DFT results

Within MACE-MPA-0 (machine-learned potential), VTaNbC3 in C2 is found to have a volume per atom of 10.6 Å^3/atom.

Within PBEsol, GeNb2GaSb2 in P-4m2 is found to have a volume per atom of 18.7 Å^3/atom.

Within PBEsol, Sn2LiCl5 in P1 is found to have a volume per atom of 26.9 Å^3/atom.

Cd2SnTe2Se2 in P2 (at 6 GPa) was studied in HSE06, where its volume per atom equals 28.3 Å^3/atom.

Ge3Sn3S2Se4 in P-3m1 was studied in r2SCAN, where its volume per atom equals 23.7 Å^3/atom.

Within vdW-DF3-opt1, BiSCl in P3m1 is found to have a volume per atom of 27.4 Å^3/atom. In the lab, BiSCl (Pnma) shows a volume of 25.79 Å³/atom (diffraction).

Within r2SCAN, AuCs2As in Cmcm (-1.5% biaxial strain in the (001) plane) is found to have a volume per atom of 36.5 Å^3/atom.

Na3TeF in Pm-3m (at 6 GPa) was studied in PBEsol, where its volume per atom equals 17.7 Å^3/atom.